Simulation summary

r2SCAN meta-GGA run on Al₂AuZr₂ [P4/mbm] finished: Re(ε) at 633 nm = 8.0, imaginary part of the dielectric function at 633 nm = 24
r2SCAN meta-GGA run on Zn₄Rh₄Ba₃ [I4̄3m] finished: n(Ba 5p) per atom summed over filled states = 6.0, occupied Ba 5p band center relative to the Fermi level = -13.42 eV, n(Rh 4d) per atom summed over filled states = 8.8, occupied Rh 4d band center relative to the Fermi level = -1.62 eV, n(Zn 3d) per atom summed over filled states = 10, occupied Zn 3d band center relative to the Fermi level = -6.76 eV
r2SCAN meta-GGA run on Al₆AuGd₂Si₄ [R3̄m] finished: average volume per atom = 19.8 Å³ per atom; vs measured: volume 19.58 Å³/atom (293 K, diffraction)
r2SCAN+rVV10 run on C24H32CuN4O6 [P-1] finished: m_e* = 47.00 m0
r2SCAN+U run on Ga₄Mn₂O₉ [C2/c] finished: E_hull = 52 meV atom⁻¹, mass density = 5.98 g cm⁻³
r2SCAN meta-GGA run on uranyl metavanadate [Pnma] finished: E_hull = 0.0 meV atom⁻¹, cohesive energy (E_coh) = 6.19 eV atom⁻¹, mass density = 4.21 g cm⁻³, formation energy E_f calculated with spin–orbit coupling (SOC) = -2.792 eV atom⁻¹; vs measured: density 4.43 g/cm³ (orthorhombic, experimental density)
r2SCAN meta-GGA run on Pd₈Ti₂Sc [C2/m] finished: wavelength at the reflectance minimum = 500 nm, reflectance at the dip = 53 %
r2SCAN+rVV10 run on Sc₂CaSe₄ [P2/m] finished: compression modulus = 52 GPa
r2SCAN meta-GGA run on BaO2 [P21/c] finished: nearest-neighbour spacing d(O–O) = 1.48 Å, nearest-neighbour Ba–O distance = 2.60 Å
r2SCAN+rVV10 run on PaPdKTe₃ [Cmcm] finished: avg. Bader charge (K) = 0.80 e, avg. Bader charge (Pd) = -0.38 e, avg. Bader charge (Pa) = 1.87 e, avg. Bader charge (Te) = -0.76 e
r2SCAN+U run on iron(II) sulfite [R3̄] finished: Curie–Weiss temperature = -6.3 K
HSE06 hybrid DFT run on OsCs₂Br₆ [Fm3̄m] finished: computed bandgap energy = 1.41 eV
r2SCAN+rVV10 run on C14H14N2O4 [P-1] finished: hole effective mass m_h* at 2° to the [110] axis = 7.2 m0, hole effective mass m_h* at 9° to the [11̄0] axis = 47 m0
r2SCAN+rVV10 run on RuMo2Te4 [P-1] finished: elastic stiffness constant C45 = 1.4 GPa, elastic stiffness constant C46 = 0.3 GPa, elastic stiffness constant C56 = 0.2 GPa
r2SCAN+rVV10 run on MgY₃Sr₃Te₈ [R3̄m] finished: resistivity–mean free path product along the worst axis = 56.3 ×10⁻¹⁶ Ω m²
r2SCAN meta-GGA run on AlSr₈ [I4/mmm] finished: free-carrier plasma frequency = 2.27 eV, v_F,rms = 3.43 ×10⁵ m/s, ρ_0λ product = 35.2 ×10⁻¹⁶ Ω m², smallest intraband plasma frequency = 2.27 eV, plasma frequency along the direction where it is highest = 2.28 eV, ρ × λ (best axis) = 34.6 ×10⁻¹⁶ Ω m²
r2SCAN meta-GGA run on BeAsH [Pmc21] finished: effective mass of holes in the a direction = 0.32 m0, m*_h,b = 0.48 m0, hole effective mass along c = 2.1 m0
r2SCAN meta-GGA run on InPd₇As₂Te₂ [I4/mmm] finished: n(As 4s) per atom summed over filled states = 1.7, occupied As 4s band center relative to the Fermi level = -11.45 eV, n(As 4p) per atom summed over filled states = 3.4, occupied As 4p band center relative to the Fermi level = -3.73 eV, n(Te 5s) per atom summed over filled states = 1.8, occupied Te 5s band center relative to the Fermi level = -11.56 eV
r2SCAN meta-GGA run on Ti2InC [P63/mmc] finished: average imaginary part of the interband relative permittivity (800–2500 nm) = 24
r2SCAN meta-GGA run on half-Heusler PtScSb [F4̄3m] finished: compression modulus = 124 GPa
r2SCAN meta-GGA run on FeIr4Al5 [P4/mmm] finished: n(Fe 3d) per atom summed over filled states = 7.2, occupied Fe 3d band center relative to the Fermi level = -1.22 eV, n(Ir 5d) per atom summed over filled states = 8.2, occupied Ir 5d band center relative to the Fermi level = -3.76 eV, n(Al 3p) per atom summed over filled states = 2.2, occupied Al 3p band center relative to the Fermi level = -4.99 eV
r2SCAN meta-GGA run on Zn₄CuNi₇ [P1̄] finished: partial DOS of Ni 3d states at E_F per eV and Ni atom = 0.97, partial DOS of Cu 3d states at E_F per eV and Cu atom = 0.17, partial DOS of Zn 3d states at E_F per eV and Zn atom = 0.012
r2SCAN meta-GGA run on Rh₄ZrSi₂ [Pnma] finished: E_f = -1.00 eV atom⁻¹
r2SCAN meta-GGA run on Rb4Pa3NpO12 [Im-3m] finished: net spin moment = 0.00 μB/atom